{"compound": "AgCd2GaS4", "space_group": "Pm", "method": "MS-PBEl", "volume [Å³ per atom]": 24.3, "experimental value": "AgCd2GaS4 (Pmn21): volume 23.30 Å³/atom (293 K, diffraction)"}
{"compound": "PdSc2Sb3", "space_group": "P-4m2", "system": "+0.75% biaxial strain in the (001) plane", "method": "SevenNet-l3i5 (machine-learned potential)", "remark": "doubtful: it relaxed to a cell whose proportions differ from the given one's by over 8%", "energy relative to the unstrained cell [meV/atom]": 1.123, "mean in-plane stress, positive in tension [GPa]": 1.060}
{"compound": "LiSbF6", "space_group": "Fm-3m", "method": "SevenNet-l3i5 (machine-learned potential)", "longitudinal speed of sound in a polycrystal [km/s]": 3.931, "transverse speed of sound in a polycrystal [km/s]": 2.146, "elastic Debye temperature [K]": 284.2}
{"compound": "FeMnNi3", "space_group": "Imm2", "method": "HSE06", "net magnetic moment [μB per atom]": 1.80}